HgZn2SSe2 in I-4m2; PET-OMat-S (machine-learned potential) (remark: without LO-TO splitting); top zone-centre optical mode 263 1/cm
MgPdBi in F4̄3m; DFT-LDA; electronic density of states near the Fermi level (within about 0.2 eV) 0.370 states/eV per atom; ⟨vF⟩ 8.665 10⁵ m/s
CdZnSe2 in P-4m2, -2% uniaxial strain along [001]; DFT (PBEsol); Hill shear modulus 20.39 GPa; E_Hill 54.90 GPa; c11 91.91 GPa; c12 34.60 GPa; c13 52.07 GPa
Pb₂CdS₂Se in P3̄m1; DFT (PBEsol); c33 91.36 GPa; c44 33.09 GPa; VRH Poisson's ratio 0.329; longitudinal sound speed in the polycrystalline material 3.595 km/s; speed of sound (shear waves, polycrystal) 1.816 km/s; Debye temperature from elastic constants 208.9 K
Nb₂AlC MAX phase in P6₃/mmc, +1.2% uniaxial strain along [0001]; DFT-LDA; electronic density of states near the Fermi level (within about 0.2 eV) 0.404 states/eV per atom
MgZn3Se4 in P-43m; DFT (PBEsol); static k value 9.5
cristobalite-like boron phosphate, +0.5% biaxial strain in the (001) plane; DFT-LDA; electron effective mass 0.66 m_e
ordered Mg₀.₅Zn₀.₅O in P4/mmm, +2.4% biaxial strain in the (110) plane, other dimensions held; GW (G0W0 from PBE); theoretical direct band gap 4.019 eV; vs experiment: Mg0.5Zn0.5O (alloy, P63mc): band gap = 4.5 eV (film)
tin(II) telluride (SnTe) in R3̄m, on the lattice of GeTe; DFT (PBEsol); average nearest-neighbour interatomic distance 2.970 Å; ⟨d⟩ from the Sn site to its 6 NNs 2.970 Å
ordered CdTe₀.₂₅Se₀.₇₅ in Cm; bond-order (force field); CdSe–CdTe mixing energy (P63mc endmembers as reference) 8.545 meV/atom
ordered Sn₀.₅Si₀.₅O₂ in I4̄; DFT (PBEsol); density 3.265 g/cc; average nearest-neighbour interatomic distance 1.686 Å; lattice parameter a 5.260 Å; length of lattice vector c 7.750 Å; ⟨d⟩ from the Sn site to its 4 NNs 1.942 Å
BeSnS₂ in P4̄m2; DFT-LDA; atomic volume 20.3 Å³ per atom